[DFT-HSE06] MgC2 (P42/mnm): theoretical widest DOS gap near the Fermi level E_F = 3.772 eV, theoretical energy gap between occupied and unoccupied states = 3.772 eV
[DFT-HSE06] MgScNO (No. 123): compression modulus = 190 GPa
[DFT-HSE06] IrSn2 (No. 225): density of states N(E) averaged over approximately E_F ± 0.2 eV = 0.350 states/eV per atom, ⟨v_F⟩ = 9.233 10⁵ m/s
[rev-vdW-DF2] RuAg2O2F4 (No. 12): enthalpy of formation = -1.21 eV/atom
[BEEF-vdW] La2NBi (P4/nmm), (100) surface, 9.5 Å film (remark: doubtful: it includes the strain energy of another functional's geometry): surface energy = 0.77 J m⁻²
[TM] iron disilicide (No. 225), (1 1 0)-oriented surface, 5.7 Å film: workfunction = 4.82 eV; vs experimental value: FeSi2 (Cmce): work function = 4.7 eV (film, ultraviolet photoelectron spectroscopy)
[DFT-HSE06] Ag3Al5 (No. 99), Al_Ag^{×} defect (site 2 of 3), 32-atom cell, Al-rich (remark: doubtful: it includes the strain energy of another functional's geometry): formation energy = 0.22 eV
[DFT (LDA)] CoCu4Al5 (No. 12), (1 0 0)-oriented surface, 20.0 Å film (remark: doubtful: it includes the strain energy of another functional's geometry): surface energy = 2.17 J m⁻²
[DFT-HSE06] silver aluminum sulfide (No. 33), (0 1 0)-oriented surface, 11.8 Å film: surface energy = 0.47 J m⁻²
[DFT-HSE06] IrIn2BiO8 (Cmmm), (010) surface, 10.4 Å film (remark: not the ground state): highest spin magnetic moment among all atomic sites = 0.988 Bohr magnetons
[DFT-HSE06] alpha-nickel molybdate, N_O defect (site 3 of 5), 3.12% N: theoretical energy gap between occupied and unoccupied states = 1.861 eV, net magnetic moment of the simulation cell (spin only) = 15 Bohr magnetons, highest spin magnetic moment among all atomic sites = 1.715 Bohr magnetons
[DFT-r2SCAN] Ca5Au2 (No. 2), Hf_Ca defect (3-fold site), 1 in 20: lattice parameter a = 6.837 angstrom, cell parameter along the b axis = 7.679 angstrom, c = 8.915 angstrom, average nearest-neighbor distance at the 3-coordinate dopant site = 2.781 angstrom, relative change in volume per atom = -2.055 %
[HISS+SOC] ScBiS3 (P21/m), (100) surface, 12.2 Å film: electron affinity (EA) = 6.30 eV
[DFT-r2SCAN] fluorite neptunium dioxide, (1 1 1)-oriented surface, 12.3 Å film: surface energy = 0.95 J m⁻²
[DFT (LDA)] CrS2 (R3m), sheet, 3 layers: electron effective mass m* = 0.88 m₀
[DFT-HSE06] GeSe (Imm2), (010) surface, 15.8 Å film: theoretical lowest direct bandgap = 1.553 eV; vs experimental value: bulk GeSe (Pnma): smallest direct gap = 1.15 eV (single crystal, room-temperature absorption)
[OFR2] Ta2W3MoN6 (No. 156): density of states N(E) averaged over approximately E_F ± 0.4 eV = 0.621 states/eV per atom
[r2SCANh] Na5CuO2Te (No. 123), Sb_Te defect, 1 in 4: theoretical widest DOS gap near the Fermi level E_F = 1.508 eV, theoretical energy gap between occupied and unoccupied states = 0.000 eV, net magnetic moment of the simulation cell (spin only) = 1 Bohr magnetons, highest spin magnetic moment among all atomic sites = 0.508 Bohr magnetons
[DFT-PBEsol] Cs2RhF4Cl2 (I4/mmm), (100) surface, 3.5 Å film: surface energy = 0.15 J m⁻²
[DFT-PBEsol] Ru2AuAl3 (No. 123) (remark: without LO-TO splitting): highest optical phonon frequency at Γ = 414 cm-1
[DFT-HSE06] Nb4WMo3 (No. 123), Cr_Mo defect (site 1 of 2), 1 in 12: density of states N(E) averaged over approximately E_F ± 0.4 eV = 0.606 states/eV per atom
[PBEsol+D3(BJ)] CuC4NH3I (No. 2), Au_Cu defect, 1 in 4: theoretical widest DOS gap near the Fermi level E_F = 0.807 eV, theoretical energy gap between occupied and unoccupied states = 0.807 eV; vs experimental value: undoped CuC4NH3I (P-1): optical gap = 2.28 eV (powder, diffuse reflectance)
[DFT-r2SCAN] NbIr (No. 123), Y_Nb defect, 1 in 16: lattice parameter a = 2.886 angstrom, c = 3.861 angstrom, average nearest-neighbor distance at the 12-coordinate dopant site = 2.928 angstrom, relative change in volume per atom = 1.501 %
[DFT-r2SCAN] MgHg4STe4 (No. 8): lattice parameter a = 7.862 angstrom, cell parameter along the b axis = 4.565 angstrom, c = 18.70 angstrom, crystal density = 6.840 g/cm3, average nearest-neighbor distance ⟨d_NN⟩ = 2.747 angstrom, mean nearest-neighbour (NN) distance of tellurium for a coordination number of 4 = 2.818 angstrom